{"compound": "InCaGe", "space_group": "P-62m", "method": "PET-OMAD-S (machine-learned potential)", "cell volume per atom [Å³ per atom]": 23.9}
{"compound": "zabuyelite (Li2CO3)", "space_group": "C2/c", "system": "-1.5% biaxial strain in the (100) plane", "method": "PET-OMat-S (machine-learned potential)", "cell volume per atom [Å³ per atom]": 9.9, "expt.": "unstrained Li2CO3 (C2/c): volume 9.74 Å³/atom (diffraction)"}